First-principles data

compound & space group & case & theory & remark & result & experiment \\
\hline
ScTi2GeN2 & R-3m & (10-14) surface & r2SCAN & - & surface energy σ 1.47 J/m² & - \\
CaReO4 & P2_1/c & - & r2SCAN & - & bulk modulus K 98 GPa & - \\
Ca2CuGa2P3 & P-6m2 & elements: metals & r2SCAN & - & lowest E_f (antisite pair) 1.46 eV & - \\
HgBeO2 & I-42d & (110) facet & band alignment in G0W0 (on r2SCAN's bands) & - & G₀W₀ ionisation potential (IP) 6.97 eV; electron affinity χ of the lowest-energy surface from G_0W_0 5.42 eV & - \\
Zn4(SH)S3Cl & Pmn2_1 & - & HSE06+D3 & - & theoretical minimum direct band gap 3.27 eV; crystal density 3.70 g cm⁻³; decomposition energy (negative if stable) 12 meV per atom & - \\
LiMgCd3InO6 & C2/c & O vacancy & the study of a defect in HSE06 (with r2SCAN's lattice and size correction) & - & depth of the deepest anion vacancy level from the nearest band edge (HSE06) 0.30 eV; HSE06 donor charge transition level below the conduction band minimum 0.22 eV & - \\
AgIn27As27I & R3 & - & HSE06 & - & formation energy per atom -0.33 eV atom⁻¹ & - \\
Ba2Ca13Pt6In3 & C2/m & - & PBEsol & - & specific surface energy of the easiest face in its most favourable termination 0.46 J/m² & - \\
LiHf6Zr10O29N & P1 & - & r2SCAN & - & shear modulus 94 GPa; Young's modulus 243 GPa & - \\
Ti5Se4 & I4/m & - & r2SCAN & - & bulk modulus K 60 GPa & - \\
Zr15Ag2Hg2Sb & P4_2/m & (111) facet & r2SCAN+rVV10 & - & surface energy σ 2.03 J/m² & - \\
K2PtO2 & I4/mmm & - & r2SCAN+rVV10 & - & formation energy per atom -1.19 eV atom⁻¹ & - \\
CrGe2 & I4/mcm & - & PBEsol & - & crystal density 7.64 g cm⁻³; decomposition energy (negative if stable) 4 meV per atom; N(E_F) 0.48 per eV per atom & - \\
NbMoTe4 & Pmn2_1 & - & r2SCAN+D4 & - & crystal density 7.37 g cm⁻³; decomposition energy (negative if stable) 16 meV per atom; N(E_F) 0.38 per eV per atom & - \\
AgZn14Hf13O42 & P1 & - & HSE06 & the magnetic order is undecided & largest atom-resolved magnetic moment 0.32 μ_B; magnetic polarization J 0.01 T & - \\
Cu24As7PoS31Br & Cm & - & r2SCANh & - & theoretical electronic band gap 0.74 eV & - \\
Ni19FeO20 & P-1 & - & r2SCAN+U & - & atomic volume 9.2 Å^3/atom & - \\
diindium trioxide & P-3m1 & spin-unpolarized & r2SCAN+rVV10 & - & formation energy per atom -1.65 eV atom⁻¹ & In2O3 (Ia-3): formation enthalpy = -930.9 kJ/mol (298 K) \\
CsCuSnS3 & I-4m2 & - & r2SCAN+rVV10 & - & theoretical electronic band gap 0.30 eV & - \\
MoCd7As16 & I222 & - & r2SCAN+rVV10 & - & formation energy per atom -0.02 eV atom⁻¹ & - \\
Rb2Na & P6_3/mmc & - & r2SCAN+rVV10 & - & atomic volume 74.6 Å^3/atom & - \\
Ba2SrMoO6 & P21/c & - & r2SCAN & - & shear modulus 37 GPa; Young's modulus 101 GPa & - \\
Gd3Bi3Cd2TeO13 & C2/m & - & r2SCAN & the magnetic order is undecided & largest atom-resolved magnetic moment 6.87 μ_B; magnetic polarization J 0.00 T; energy by which FM order is favored over the best competing order -2 meV per magnetic atom & - \\
lead tungsten oxide & P2_1/m & - & HSE06 & - & formation energy per atom -1.86 eV atom⁻¹ & PbWO4 (I41/a): formation enthalpy = -1121 kJ/mol, or -1.937 eV/atom (298 K, Kubaschewski's thermochemical tables) \\